Computed values

- Na2AcYTe2S2 (P2/m): PBEsol direction-averaged optical dielectric constant 6.105, n∞ (orientational average) 2.471
- N2 Se1 Ti2 (P3̄m1, #164): PET-OMat-S (machine-learned potential) formation enthalpy -1.30 eV per atom
- orthorhombic KNbO₃, (001) plane strained biaxially by +1.2%: r2SCAN mean atomic volume 13.2 Å3/atom [measured: unstrained KNbO3 (Amm2): volume = 12.94 Å³/atom (diffraction)]
- Bi1 F4 Tl1 (R3̄m, #166): WC average electron effective mass 0.66 m₀
- Ca3 In1 O1 (Pm3̄m, #221), at p = 2 GPa: PBEsol electronic MFP λe (T = 300 K) 4.588 nm
- Rb2YScSe4 (P2/m), +2.4% uniaxial strain along [001]: PBEsol (remark: without LO-TO splitting) highest phonon wavenumber at q = 0 (without LO–TO splitting) 244 cm^-1
- Cd1 Pb1 Se1 Te1 (P3m1, #156), at p = 1.5 GPa: r2SCAN+D3(BJ) mean atomic volume 32.1 Å3/atom
- Al1 N3 Sc2 (I4/mmm, #139), (001) plane strained biaxially by -1%: HSE06 calculated Eg^dir 1.445 eV, ΔE vs. the undeformed cell 3.052 meV per atom, mean in-plane stress σ∥ (positive = tensile) -4.559 GPa